DFT results

According to HISS, IrRh3 (space group I4/mmm, No. 139) has a volume of 13 Å³ per atom.
At the WC level, Mg2PbZnSe4 (space group I-42m) shows a volume of 28 Å³ per atom.
According to HSE06, La2Ag2O5 (space group C2/m, No. 12) (at 4 GPa) has a volume of 15 Å³ per atom.
At the PBEsol+D3(BJ) level, PCl3 (space group P63) (at 0.5 GPa) shows a volume of 25 Å³ per atom.
At the SevenNet-0 (machine-learned potential) level, PbCdSn2Se4 (space group Pmmm) shows a volume of 27 Å³ per atom.
According to PBEsol, Ga3AsSb2 (space group Pmm2) has a volume of 27 Å³ per atom.
At the MACE-MPA-0 (machine-learned potential) level, SrCO3 (space group Imm2, No. 44) shows a volume of 14 Å³ per atom. In the lab, SrCO3 (Pnma) shows a volume of 12.95 Å³/atom (diffraction).
At the PET-OMat-S (machine-learned potential) level, TiNb4 (space group R-3m, No. 166) shows a volume of 18 Å³ per atom.
According to WC, K2NaLiZn2S4 (space group C222, No. 21) has a volume of 21 Å³ per atom.
At the PBEsol level, BaAs3 (space group C2/m) (+0.8% biaxial strain in the (001) plane) shows a volume of 27 Å³ per atom.
According to PBEsol, MgSiO3 (space group R3c, No. 161) has a volume of 8 Å³ per atom. In experiments on MgSiO3 (Pbca), the volume is 10.40 Å³/atom (diffraction).
According to HSE03, LaIrGaN (space group P4/nmm, No. 129) has a volume of 17 Å³ per atom.
According to rSCAN, BaSrAgBi (space group F-43m, No. 216) has a volume of 35 Å³ per atom.
At the LDA level, Hg2Ge2P3As (space group C2) shows a volume of 22 Å³ per atom.
At the SOGGA level, Ba4Si3O10 (space group I4/mmm, No. 139) shows a volume of 12 Å³ per atom.
According to PBEsol, Cu3Au-type Pt3In (+3.6% uniaxial strain along [001]) has a volume of 16 Å³ per atom. In experiments on unstrained Pt3In (Pm-3m), the volume is 15.86 Å³/atom (diffraction).
At the HSE06 level, ScBiAs2O8 (space group Pnc2, No. 30) shows a volume of 12 Å³ per atom.
At the PET-OMat-S+D3(BJ) (machine-learned potential) level, BaMg2N2 (space group P-3m1, No. 164) shows a volume of 16 Å³ per atom.
According to r2SCAN, K2LaTlI6 (space group R3, No. 146) has a volume of 50 Å³ per atom.
According to WC, PbHg2ZnTe4 (space group R3m) has a volume of 36 Å³ per atom.
At the r2SCAN level, CdHgSe2 (space group P-4m2, No. 115) (at 8 GPa) shows a volume of 26 Å³ per atom.
At the rSCAN level, AgIn3As2S2 (space group P-4m2, No. 115) (at 1.5 GPa) shows a volume of 26 Å³ per atom.
According to PET-OMat-S (machine-learned potential), Ni3In (space group P6_3/mmc, No. 194) (-1.6% uniaxial strain along [1-100]) has a volume of 13 Å³ per atom.
At the r2SCAN level, Cd3MgSeTe3 (space group R3m, No. 160) shows a volume of 33 Å³ per atom.
According to r2SCAN, ZrP (space group Fm-3m, No. 225) has a volume of 19 Å³ per atom. In the lab, ZrP (Fm-3m) shows a volume of 18.30 Å³/atom (diffraction).
According to LDA, P2Se (space group P2_1/m, No. 11) has a volume of 20 Å³ per atom.
At the r2SCAN level, InGa5Sb6 (space group P31m) shows a volume of 30 Å³ per atom.
According to r2SCAN+rVV10, Cd4MgBeS2Se4 (space group Cm) has a volume of 25 Å³ per atom.
At the HISS level, CuInSi2O6 (space group R32, No. 155) shows a volume of 9 Å³ per atom.
At the HSE06 level, Pb3Hf2ZrO9 (space group P3m1) shows a volume of 15 Å³ per atom.
At the SevenNet-l3i5 (machine-learned potential) level, V2Ir3Mg (space group P4/mmm, No. 123) shows a volume of 15 Å³ per atom.
According to r2SCAN, RbCuSeTe2 (space group C2/c) has a volume of 30 Å³ per atom.